When tetragonal Au1 Ba1 Sn1 Zn2 [I4mm] is calculated with r2SCAN+SOC, the E_form is -0.51 eV per atom. When theta-alumina ((001) plane strained biaxially by +2%) is calculated with r2SCAN+D4, the direction-averaged optical dielectric constant is 2.985 and the polarization-averaged long-wavelength refractive index is 1.728. Experimentally, unstrained Al2O3 (phase not stated) has an electronic permittivity of 3.05 and a refractive index of 1.76 (at 500 nm, bulk). When tetragonal Ir4 Nb1 [I4/m] is calculated with MS1, the E_form is -0.36 eV per atom. When rhombohedral Cd3 S3 Se1 Sn1 [R3m] is calculated with PET-OMAD-S (machine-learned potential), the elastic tensor component C44 is 33.85 GPa, the νH is 0.315, the longitudinal sound velocity vl (polycrystalline) is 4.190 km/s, the polycrystalline shear wave velocity is 2.177 km/s and the elastic-constant Debye temperature TD is 261.7 K. We ran LDA on monoclinic Ag1 Ni4 [C2/m] and found that its density of electronic states g(E) within roughly 0.4 eV on either side of the Fermi level is 1.481 states/eV per atom, its spin polarization near the Fermi level is -55.79 % and its max. atomic spin moment ms is 0.618 Bohr magnetons. When orthorhombic Au1 Br3 Cs4 [Cmmm] is calculated with HSE06, the computed smallest valence-to-conduction band gap at the same k-point is 4.066 eV. When orthorhombic Co1 Cu1 Ni1 Ta1 [Pmmm] is calculated with GGA-PBEsol, the lowest zone-centre optic mode frequency (negative when imaginary) is 135.7 cm-1. When tetragonal tantalum disilicide (TaSi₂) [P4/nmm] is calculated with GGA-PBEsol, the e-ph resistivity at room temperature (I ∥ ab) is 18.04 μΩ-cm, the c-axis ρe-ph at room temperature is 29.18 μΩ-cm, the λep is 0.318 and the mean free path le of conduction electrons at room temperature is 8.175 nm. As measured, TaSi2 (CrSi2 type, P6222) has a resistivity of 40.1 μΩ cm (single crystal, in the basal plane, 298 K) and a resistivity of 20.2 μΩ cm (single crystal, along c, 298 K). We ran GGA-PBEsol on rhombohedral thallium bismuth sulfide (TlBiS₂) [R-3m] (external pressure of 1 GPa) and found that its cell volume per atom is 25.6 A^3/atom. In experiments on TlBiS2 (R-3m) at ambient pressure, the volume is 26.59 Å³/atom (295 K, diffraction). We ran GGA-PBEsol on Ag3Tl2BiO6 [C2/m] (-0.8% biaxial strain in the (100) plane) and found that its cell volume per atom is 16.7 A^3/atom. We ran PET-OMat-S (machine-learned potential) on Pt2AgCu5 [P4/mmm] and found that its cell volume per atom is 13.6 A^3/atom. We ran HSE12+SOC on B2 AuMg [Pm-3m] (+0.75% biaxial strain in the (001) plane) and found that its density of electronic states g(E) within roughly 0.2 eV on either side of the Fermi level is 0.240 states/eV per atom and its ⟨vF⟩ is 15.40 10⁵ m/s. We ran PET-OMAD-S (machine-learned potential) on rhombohedral C3 Ge1 Si3 Sn1 [R3m] and found that its E_form is 0.34 eV per atom. We ran HISS on orthorhombic Ca2 Cu2 Sn1 [Cmmm] (at the lattice parameters of Y₂Cu₂Sn) and found that its computed band gap is 0.00 eV. When rhombohedral Al3 B2 P5 [R3m] is calculated with HSE06, the computed band gap is 1.63 eV. We ran WC on L12 PtNi₃ ((110) in-plane biaxial strain of +2%, no out-of-plane cell relaxation) and found that its net magnetic moment μ is 0.61 μB/atom. Experiment gives unstrained PtNi3 (Cu3Au type, Pm-3m) a saturation moment per atom of 0.415 μB (0 K, ordered state). When tetragonal silver niobate (AgNbO₃) [P4mm] is calculated with GGA-PBEsol, the cell volume per atom is 12.4 A^3/atom. In experiments on AgNbO3 (Pbcm), the volume is 12.15 Å³/atom (292 K, diffraction). We ran HSE06 on kesterite-type CZTSe (uniaxial [001] strain of -1%) and found that its computed band gap is 0.76 eV. As measured, unstrained Cu2ZnSnSe4 (I-4) has a band gap of 1.0 eV. We ran MACE-MPA-0 (machine-learned potential) on tetragonal Fe1 Pt4 Ru3 [I4/mmm] (remark: not the ground state) and found that its E_form is 0.01 eV per atom. When tetragonal Au1 Cu1 V2 [P4/mmm] is calculated with r²SCAN, the density of electronic states g(E) within roughly 0.2 eV on either side of the Fermi level is 1.029 states/eV per atom, the ⟨vF⟩ is 3.160 10⁵ m/s, the intraband plasma frequency ωp (isotropic average) is 5.111 eV, the unscreened plasma energy in the basal plane is 5.527 eV, the unscreened plasma frequency along c is 4.155 eV and the direction-averaged resistivity scaling figure of merit (ρ0λ) is 7.501 10⁻¹⁶ Ω m². We ran PET-OMat-S (machine-learned potential) on Ru4NiAl5 [P4/mmm] and found that its lowest zone-centre optic mode frequency (negative when imaginary) is 80.84 cm-1. We ran HSE06 on monoclinic Al1 B1 N2 [Cm] ((010) plane strained biaxially by +1%) and found that its computed smallest valence-to-conduction band gap at the same k-point is 3.983 eV. When cubic Cu1 Ni1 V6 [Pm-3] is calculated with r²SCAN (remark: doubtful), the λep is 1.810 and the mean free path le of conduction electrons at room temperature is 0.786 nm. We ran PET-OMAD-S (machine-learned potential) on orthorhombic Ti3 W5 [Pmm2] and found that its arithmetic mean of the Voigt and Reuss shear moduli is 81.38 GPa, its aggregate Young's modulus Y (VRH) is 217.3 GPa, its νH is 0.335, its longitudinal sound velocity vl (polycrystalline) is 4.854 km/s, its polycrystalline shear wave velocity is 2.419 km/s and its elastic-constant Debye temperature TD is 321.6 K.